Simulation summary

Formula & Space group & System & Functional & Remark & Calculated smallest direct gap [eV] & experiment \\
\hline
CsAg3O2 & P-3m1 & -1.6% biaxial strain in the (0001) plane & HSE06@PBE & - & 2.613 & - \\
ScPO4 & I-4 & - & PBE & - & 5.189 & - \\
CaZnF2I2 & R-3m & - & PBE0@PBE & - & 5.560 & - \\
wurtzite CuI & P63mc & +0.8% uniaxial strain along [0001] & B3LYP & - & 2.650 & unstrained CuI (F-43m): band gap = 3.0 eV \\
MoCrS4 & P-6m2 & - & HSEsol & - & 1.092 & - \\
4H-Ge & P63/mmc & +1% biaxial strain in the (0001) plane & B3LYP & doubtful: the step to a band edge, which was taken from another method's bands, may not hold here & 0.275 & - \\
chalcopyrite AgAlTe2 & - & +2.25% biaxial strain in the (001) plane & HSE06@PBE & - & 1.776 & unstrained AgAlTe2 (chalcopyrite, I-42d): band gap = 2.27 eV (direct) \\
SnPN3 & Amm2 & - & PBE+D3(BJ) & - & 1.448 & - \\
Sb4GaVO10 & Cm & -2.4% biaxial strain in the (001) plane & PBE & - & 1.998 & - \\
GaAl2N3 & Immm & -1% biaxial strain in the (001) plane & r²SCAN & - & 3.317 & GaAl2N3 (alloy, P63mc): band gap = 4.87 eV (film, optical transmittance and reflectance) \\
MgZnO2 & Pmn2_1 & - & PBE+D3(BJ) & - & 1.796 & MgZnO2 (alloy, P63mc): band gap = 4.5 eV (film) \\
ScInO3 & R3c & -4.5% biaxial strain in the (0001) plane & PBE0 & - & 5.160 & - \\
ScBi2AlO6 & Imm2 & - & HSE06 & - & 3.156 & - \\
MoWSe4 & P-6m2 & - & PBE0 & - & 2.397 & MoWSe4 (alloy, P63/mmc): smallest direct gap = 1.56 eV (optical absorption at room temperature) \\
CaFCl & P6_3/mmc & - & HSE06@PBE & - & 7.170 & - \\
GaB7N8 & Imm2 & at 1.5 GPa & B3LYP & - & 3.466 & - \\
LaAgOSe & P3m1 & on the lattice of LaAgOTe & HSE06 & - & 0.559 & - \\
Zn2SnO4 & Pbam & +0.5% biaxial strain in the (001) plane & HSE06@PBE & - & 3.029 & - \\
Si3Sn & P-4m2 & - & HSE06+SOC & - & 0.977 & - \\
MgSnO2 & P4mm & - & rev-vdW-DF2 & - & 1.799 & - \\
Ga4Al4P3As5 & Pm & +1.6% uniaxial strain along [010] & PBEsol & - & 0.891 & - \\
SiO2 & P3_121 & - & HSEsol & - & 8.051 & SiO2 (P42/mnm): optical gap = 8.75 eV (single crystal, 290 K, optical absorption threshold) \\
NaAuC2N2 & R-3 & +1% biaxial strain in the (0001) plane & HSE06@PBE & - & 2.186 & - \\
InI3 & P2_1/c & -3% biaxial strain in the (001) plane & LDA & - & 1.675 & - \\